DFT results

Compound, Space group, Case, Theory, Remark, Result, lab value
Ge₃Se₅O, "P1, no. 1", -, OFR2, -, formation energy -0.4 eV/atom, -
Y₄Ru₂Ag(0001), "R3̄m, no. 166", 7.7-Å-thick slab, GGA-PBEsol, -, density of states within about 0.2 eV of the Fermi level 0.567 states/eV per atom, -
La2IrIn8, Cmmm, "Zr substituting for La, 1 in 6", r²SCAN, -, substitution energy 1.4 eV, -
Na₂ScCrSe₄, "P2/m, no. 10", "neutral Na vacancy (site 2 of 2), supercell size: 32 atoms", r2SCAN+rVV10, "doubtful: the moment doesn't fit the electron count, so bands are partly filled on this k-mesh", net spin moment of the cell 11.44 μB; largest spin moment on one atom 3.069 μB, -
Ra₂ZrSnO₆, "Fm3̄m, no. 225", "neutral Ra-on-Zr antisite, 40-atom supercell, elemental reference states", r²SCAN, -, formation energy 11.7 eV, -
Ru2CoNi, P-6m2, "(11-20) surface, 3.9 Å film", PBEsol+SOC, -, surface energy 3.1 J/m2, -
Cr₈Ru(110), "I4/mmm, no. 139", 12.1-Å-thick slab, HSE12, -, density of states within about 0.2 eV of the Fermi level 0.578 states/eV per atom, -
K₂CaBr₄(100), "C2/m, no. 12", 12.2-Å-thick slab, r2SCAN+D3(BJ)-ATM, -, electron affinity 1.4 eV, -
Ba₅Zn₆, "P6̄m2, no. 187", -, PET-OMat-S (machine-learned potential), -, formation energy -0.2 eV/atom, -
InAlP2, Pmm2, "neutral P vacancy (site 5 of 6), 24-atom cell, from the pure elements", HSE, doubtful: it includes the strain energy of another functional's geometry, formation energy 3.6 eV, -
La₆CSb₂, -, "film, in (111) orientation,, thickness ≈ 12 Å, indices referred to the ordered cell", HSE12s, -, density of states within about 0.2 eV of the Fermi level 0.961 states/eV per atom, -
Ca₂Cu₂Ga(100), "Immm, no. 71", 8.5-Å-thick slab, HSE, doubtful: it includes the strain energy of another functional's geometry, surface energy 0.9 J/m2, -
YNi₂Ga, -, "film, in (112̄0) orientation,, ~12 Å thick, indexed on the ordered crystal's axes, outermost Ga replaced by In", GGA-PBEsol, -, mean distance to the nearest neighbour 2.474 Å; height between the outermost atoms 10.88 Å; distance from a replaced site to the nearest atom of the rest of the film 2.525 Å, -
SrAs₂O₆(101̄1), "P6₃/mcm, no. 193", 5.9-Å-thick slab, r2SCAN+D3(BJ), -, electron affinity 3.6 eV, -
BaMgAuGa2, Imm2, "(100) surface, 4.5 Å film", HSE, -, density of states within about 0.2 eV of the Fermi level 0.381 states/eV per atom, -
YbLu₃O₄Cl₄, "Pm, no. 6", -, rev-vdW-DF2, -, volume 18 Å³/atom, -
UNI, -, "neutral N vacancy in a sheet, supercell size: 24 atoms", GGA-PBEsol, -, net spin moment of the cell 18.96 μB; largest spin moment on one atom 1.697 μB, -
Al₂AsSb, "Pmc2₁, no. 26", -, HSE, -, calculated band gap 1.5 eV, -
Y₇RuI₁₂, "R3̄, no. 148", "substitutional Lu on the Y site (6-fold site), 1-in-14 replacement", rMS-RPBEl, -, density of states within about 0.4 eV of the Fermi level 0.408 states/eV per atom; spin polarisation near the Fermi level -17.72 %; net spin moment of the cell 1.981 μB; largest spin moment on one atom 0.094 μB, -
RuNiGe4, Fmmm, "neutral Ru vacancy, 24-atom cell, from the pure elements", GGA-PBEsol, -, formation energy 1.5 eV, -
MoPt3, P4/mmm, "neutral Pt-on-Mo antisite, 36-atom cell", GGA-PBEsol, -, density of states within about 0.4 eV of the Fermi level 0.834 states/eV per atom, -
KSrBrI₂, "Cmcm, no. 63", -, HISS, -, calculated widest gap near the Fermi level 5.231 eV; calculated gap between filled and empty levels 5.231 eV, -
TiRuIrSn, "Imm2, no. 44", -, GGA-PBEsol, -, volume 15 Å³/atom, -
ZrSe₃, "P2₁/m, no. 11", -, r2SCAN+rVV10, -, volume 24 Å³/atom, volume = 23.89 Å³/atom (diffraction)